First-principles data

* ZrTi5Rh6 in Cmmm, orthorhombic: r2SCAN meta-GGA V/N 15.3 A^3/atom
* Mg2Pt3Al in Cmmm, orthorhombic: r2SCAN meta-GGA V/N 15.1 A^3/atom
* DyCoGa5 in P4/mmm, tetragonal: r2SCAN meta-GGA V/N 16.8 A^3/atom
* Cu2TeBr6 in R-3, rhombohedral: r²SCAN+rVV10 V/N 27.7 A^3/atom
* Mn4CrS8 in R-3m: r2SCAN meta-GGA V/N 18.4 A^3/atom
* Ba3Sr12Mg in P4/mmm: r2SCAN meta-GGA V/N 55.8 A^3/atom
* SrNiZr2N4 in Cmcm, orthorhombic: r2SCAN meta-GGA V/N 13.0 A^3/atom
* Sc2NiSi2 in C2/m, monoclinic: r2SCAN meta-GGA V/N 16.1 A^3/atom
* YScTe2 in R-3m, rhombohedral: r²SCAN+rVV10 V/N 27.0 A^3/atom
* KCd4Sb3 in R-3m, rhombohedral: r²SCAN+rVV10 V/N 30.4 A^3/atom
* RbCoFeCl6 in C2, monoclinic: r²SCAN+U+rVV10 V/N 27.4 A^3/atom
* Mg5Rh6As in Immm, orthorhombic: r2SCAN meta-GGA V/N 14.4 A^3/atom
* RbCu2TaSe4 in Ama2, orthorhombic: r²SCAN+rVV10 V/N 26.0 A^3/atom [experimental value: volume 26.66 Å³/atom (diffraction)]
* Nb2RhPd6 in C2/m, monoclinic: r2SCAN meta-GGA V/N 15.2 A^3/atom
* FrKTe in Pnma, orthorhombic: r²SCAN+rVV10 V/N 45.9 A^3/atom
* BaMgCu in P-62m, hexagonal: r2SCAN meta-GGA V/N 28.6 A^3/atom
* Ba2NiCuN in P4/mmm: r2SCAN meta-GGA V/N 23.1 A^3/atom
* MgSn in Amm2, orthorhombic: r2SCAN meta-GGA V/N 24.0 A^3/atom
* Nb6TeSe2 in C2/m: r²SCAN+rVV10 V/N 20.1 A^3/atom
* ZnScInTe3 in Pnma: r²SCAN+rVV10 V/N 29.6 A^3/atom
* Hf6AlSn2 in P-62m, hexagonal: r2SCAN meta-GGA V/N 21.5 A^3/atom
* LuNi5 in P6/mmm, hexagonal: r2SCAN meta-GGA V/N 12.9 A^3/atom [experimental value: volume 13.39 Å³/atom (diffraction)]
* PtAu2Al6 in Immm, orthorhombic: r2SCAN meta-GGA V/N 17.8 A^3/atom
* YThPd2 in Amm2, orthorhombic: r2SCAN meta-GGA V/N 23.4 A^3/atom